Computed values

compound  symmetry  functional  result  experimental value
tetragonal YBi2O4Cl  P4/mmm  r2SCAN+D4  mean atomic volume 16.5 Å3/atom  volume 16.46 Å³/atom (diffraction)
rhombohedral strontium aluminum niobate (Sr2AlNbO6)  R-3m  DFT-r2SCAN  magnetic moment per atom 0.00 μB/atom  -
AgGaSnS4  I-4  r2SCAN+rVV10  ΔHf -0.54 eV/atom  -
orthorhombic GaTi2VO8(100)  Cmcm  band alignment in G0W0 (on r2SCAN's bands)  G0W0 ionization potential 8.34 eV; EA (G0W0, most stable surface) 5.38 eV  -